Compound & Symmetry & System & expt. & Theory & Result \\
\hline
GaAlO3 & R-3 & (0001) surface plane, slab thickness = 17.9 Å & GaAlO3 (alloy, R-3c): band gap = 6.45 eV (film, XPS energy-loss onset) & LDA & computed lowest direct bandgap 3.500 eV \\
germanium(II) telluride & - & (11-20)-oriented film, thickness of about 10 Å, with substitution of the outermost Ge by Pb & - & PBEsol & ionization potential 4.01 eV \\
germanium(IV) selenide & I-42d & - & a = 5.731, c = 9.691 Å (powder X-ray diffraction) & PBE & a-axis length 6.062 Å; c lattice constant 9.647 Å \\
Ge3SSeTe & Cm & (010) surface plane, slab thickness = 4.0 Å & - & PBEsol & surface formation energy 0.27 J/m2 \\